Calculated properties

TaCl4 (space group C2/m) by r2SCAN, corrected for spin-orbit coupling => formation energy -1.56 eV per atom [experimental value: formation enthalpy -705 kJ/mol (monoclinic, 298 K)]
hexagonal dinickel phosphide by DFT (PBE) => formation energy -0.48 eV per atom [experimental value: formation enthalpy -0.636 eV/atom (298 K)]
sulvanite-type copper niobium sulfide by BEEF-vdW => formation energy -0.61 eV per atom
tiemannite (mercury selenide) by HSE06 hybrid DFT => formation energy -0.32 eV per atom [experimental value: formation enthalpy -46 kJ/mol (298 K, thermochemical tables)]
cubic perovskite cesium calcium chloride (space group Pm-3m, no. 221) by r2SCAN meta-GGA => formation energy -2.62 eV per atom
rhombohedral chromium(III) fluoride (space group R-3c, no. 167) by r2SCAN+D3 (remark: D3 may have made this false) => formation energy -3.12 eV per atom [experimental value: formation enthalpy -265.2 kcal/mol, or -2.875 eV/atom (298 K)]
tetragonal tin(IV) fluoride (space group I4/mmm, no. 139) by PET-MAD (a learned potential that was trained on r2SCAN), at its own relaxed structure and not DFT's => formation energy -2.62 eV per atom [experimental value: formation enthalpy -1188 kJ/mol (298.15 K)]
GdB6 (space group Pm-3m) by AM05 => formation energy -0.45 eV per atom
monoclinic disodium octaborate (space group P2_1/c, no. 14) by optB86b-vdW => formation energy -2.51 eV per atom [experimental value: formation enthalpy -5902.8 kJ/mol (298 K)]
orthorhombic Ba2GdInTe5 (barium gadolinium indium telluride) (space group Cmc2_1, no. 36) by B3LYP => formation energy -1.57 eV per atom
half-Heusler DyNiSb by r2SCAN+D4 => formation energy -1.02 eV per atom
B19 MoPt by HSEsol => formation energy -0.38 eV per atom